Formula; Space group; System; Functional; Remark; Highest zone-center phonon [cm⁻¹]; measured
cubic perovskite KNiF3; -; (001) in-plane biaxial strain of +1.5%, no out-of-plane cell relaxation; r2SCAN; "not the ground state; without LO-TO splitting"; 437; unstrained KNiF3 (Pm-3m): highest zone-centre phonon 447.5 cm⁻¹ (infrared reflectivity fit)
L12 Ni3Ge; Pm-3m; fixed Ni3Mn cell; PET-OMat-S (machine-learned potential); without LO-TO splitting; 293; -
Ag3CuBr4; R-3m; -; PBE; without LO-TO splitting; 130; -
L12 ScGa3; Pm-3m; -; PET-OMat-S (machine-learned potential); without LO-TO splitting; 234; -
Si; C2/m; (001)-plane biaxial strain: -0.8%; PET-OMat-S (machine-learned potential); without LO-TO splitting; 526; unstrained Si (Fd-3m): highest zone-centre phonon 520 cm⁻¹ (Raman scattering)
rock-salt ScS; Fm-3m; (110)-plane biaxial strain: +1.5%; PET-OMAD-S (machine-learned potential); without LO-TO splitting; 331; -
PbZrO2Se; P4/mmm; at 7.5 GPa; PBEsol; without LO-TO splitting; 480; -
Li2CdSiSe4; I-4; -; r2SCAN; without LO-TO splitting; 411; -